First-principles data

Compound, Space group, Case, experiment, Method, Remark, Result
InBN2, No. 39, -, -, r²SCAN+rVV10, doubtful, hole mass (harmonic mean over directions) 1.040 m_e
Fe, No. 139, -, "Fe (α, Im-3m): bulk modulus 170 GPa", GGA-PBE, -, bulk modulus 192 GPa
cubic perovskite CaRbCl3, -, -, -, DFT-LDA, -, volume 28.4 Å³/atom
AlInPAs, No. 160, +2% biaxial strain parallel to (0001), -, HSE06@PBE, -, calculated smallest direct gap 1.460 eV
MoSiC2, No. 160, -, -, TPSS, doubtful: it includes the strain energy of another functional's geometry, energy of formation 0.24 eV/atom
ZrGeO4, No. 115, -, -, WC, doubtful, hole mass (harmonic mean over directions) 1.595 m_e
RuPt2NiSi2, R-3m, on the lattice of CoPt2NiSi2, -, DFT-LDA, -, mean distance to the nearest neighbour 2.373 Å; mean distance from the Ru site to its 8 nearest neighbours 2.529 Å
Sc2InGaO6, R3, -, -, SevenNet-0 (machine-learned potential), -, volume 11.8 Å³/atom
AgY6Ca, No. 187, -, -, GGA-PBE, -, density of states within about 0.2 eV of the Fermi level 1.950 states/eV per atom
VWNb2O8, No. 12, -, -, HSE06 hybrid DFT, not the ground state, net moment 0.29 μB/atom
rock-salt VN, Fm-3m, -, volume 8.79 Å³/atom (diffraction), DFT-LDA, -, volume 8.3 Å³/atom
CdSSe4, No. 31, under uniaxial strain of -0.8% in the [100] direction, -, PBE+D3(BJ), -, volume 30.9 Å³/atom
PbSiGe2, No. 156, at the lattice parameters of SnSiGe2, -, GGA-PBE, -, mean distance to the nearest neighbour 2.508 Å; mean distance from the Pb site to its 4 nearest neighbours 2.653 Å
Al3GaIn2P6, No. 115, -3% biaxial strain parallel to (110), -, GGA-PBEsol, doubtful, mean electron mass 0.34 m_e
Ge2SiC, No. 8, -, -, GGA-PBEsol, -, energy of formation 0.34 eV/atom
Mn3InC, Pm-3m, spins ferromagnetic, -, revPBE, -, net moment 0.89 μB/atom